First-principles data

compound & symmetry & case & observed & functional & remark & result \\
\hline
Hf2Pt3 & #139 & - & - & HSE06 hybrid DFT & - & atomic volume 17.6 Å^3/atom \\
InGa3AlAs2Sb3 & #8 & at a pressure of 4.5 GPa & - & PET-MAD-S 1.6 (machine-learned potential) & - & lowest ω_opt(Γ) (< 0 if imaginary) 37.32 1/cm \\
SiC & P3m1 & +3% biaxial strain in the (11-20) plane & unstrained SiC (3-layer polytype, F-43m): highest zone-centre phonon 795 cm⁻¹ (Raman) & BEEF-vdW & without LO-TO splitting & ω_max(Γ) 851 1/cm \\
Hf3ScCo2 & #42 & - & - & PBEsol+DMFT & - & max. long-lived d moment (PM state) 0.102 Bohr magnetons; maximum instantaneous local moment of a d shell 1.429 Bohr magnetons; m*/m_band 1.097 \\